Computed values

crystal	space group	case	functional	remark	result	experiment
Cs2SrClI3	Immm	-	DFT (r2SCAN)	-	electron band mass 0.36 m_e	-
Ag$_2$Al$_2$S$_3$Te	C2, #5	uniaxial [001] strain of -0.8%	DFT (PBEsol)	-	calculated direct band gap 1.438 eV	-
Sn$_4$GeS$_4$Se$_6$	P3m1, #156	-	DFT (r2SCAN)	doubtful: the gap is so narrow that the bands may be inverted	hole conductivity effective mass (directional harmonic mean) 0.549 m_e	-
PtAl$_3$	P6$_3$/mmc, #194	-	DFT (PBEsol)	-	volume 15.8 Å3/atom	-
Au$_5$NiAs	P4/mmm, #123	-	PET-OMat-S (machine-learned potential)	-	E$_{form}$ 0.12 eV per atom	-
BaSnZrTiO$_6$	P4mm, #99	(001)-plane biaxial strain: -2.25%	DFT (PBEsol)	-	hole conductivity effective mass (directional harmonic mean) 0.681 m_e; energy relative to the unstrained structure 6.279 meV atom⁻¹; mean in-plane stress (negative in compression) -3.335 GPa	-
RbLiWO$_4$	P6$_3$, #173	-	AM05	-	electron band mass 0.62 m_e	-
1T-niobium disulfide	-	-	PBEsol+DMFT	-	largest persistent d-electron local moment in the paramagnet 0.162 μ_B; max. instantaneous d moment 1.675 μ_B; quasiparticle mass enhancement 1.115	-
ZrCo$_2$Al	P4/mmm, #123	P4/mmm ordered phase, 67% dissimilar pairs	MACE-MPA-0 (machine-learned potential)	-	energy relative to the Fm$\bar{3}$m ordering 93.89 meV atom⁻¹	-
Cu$_6$CoNi	P$\bar{6}$m2, #187	-	PET-OMat-S (machine-learned potential)	-	minimum optical phonon frequency ω$_{min}$ at the Γ point (imaginary modes negative) 41.09 1/cm	-
Pb$_2$Cd$_3$SnS$_6$	P3m1, #156	-	DFT (PBEsol)	-	bulk modulus B$_0$ 71 GPa	-
SrRh$_2$SiGe	Cm, #8	-	DFT (r2SCAN)	-	crystallographic density D$_x$ 7.054 g/cc; average nearest-neighbour interatomic distance 2.557 Å; cell length a 10.76 Å; lattice constant b 5.870 Å; lattice parameter c 10.33 Å; β (conventional cell) 121.4 deg	-
La4O3	I4/mmm	+0.5% biaxial strain in the (001) plane	optB88-vdW	-	average DOS within approximately ±0.2 eV of the Fermi level 0.738 states/eV per atom	-
Cd$_8$S$_6$TeSe	Pm, #6	-	DFT (r2SCAN)	-	crystallographic density D$_x$ 4.998 g/cc; average nearest-neighbour interatomic distance 2.571 Å; cell length a 6.914 Å; lattice constant b 8.490 Å; lattice parameter c 7.349 Å; β (conventional cell) 90.04 deg	-
GaAl6BN8	P3m1	on the lattice of InAl6BN8	rev-vdW-DF2	-	electron band mass 0.32 m_e	-
ordered Sc$_{0.75}$In$_{0.25}$N	Pm$\bar{3}$m, #221	(001)-plane biaxial strain: +2%	DFT (PBEsol)	-	minimum optical phonon frequency ω$_{min}$ at the Γ point (imaginary modes negative) 143.8 1/cm	-
alpha-mercury sulfide	-	-	rev-vdW-DF2	-	volume 24.6 Å3/atom	volume 23.55 Å³/atom (diffraction)
In5P4Sb	R3m	-	MN12-SX	-	calculated VBM–CBM gap 0.00 eV	-
K$_2$CrCl$_2$Br$_2$	I4/mmm, #139	-	PET-OMat-S (machine-learned potential)	-	isotropic shear modulus μ (Hill approximation) 9.08 GPa; VRH Young's modulus 23.60 GPa; C$_{11}$ 37.64 GPa; C$_{12}$ 12.26 GPa; C$_{13}$ 11.40 GPa; C$_{33}$ 32.08 GPa	-
indium(I) selenide	P6$_3$/mmc, #194	-	BEEF-vdW	-	average DOS within approximately ±0.2 eV of the Fermi level 0.327 states/eV per atom	-
MnCu4Hg5	P4/mmm	-	PBEsol+DMFT	-	largest persistent d-electron local moment in the paramagnet 3.487 μ_B; max. instantaneous d moment 3.602 μ_B	-
Mo$_2$Co$_5$Ni	Amm2, #38	-	HSE03	-	calculated VBM–CBM gap 0.00 eV	-
Pd9Ni2Se	P4/mmm	on the lattice of Pd9Ni2Te	DFT (PBEsol)	-	average nearest-neighbour interatomic distance 2.698 Å; ⟨d⟩ from the Se site to its 12 NNs 2.800 Å	-
nickel(II) oxide	Fm$\bar{3}$m, #225	-	EV93	doubtful	average DOS within approximately ±0.4 eV of the Fermi level 0.294 states/eV per atom; highest spin moment of any atom 1.606 μ_B	ordered moment 1.77 μB (rocksalt (cubic), antiferromagnetic, for Ni)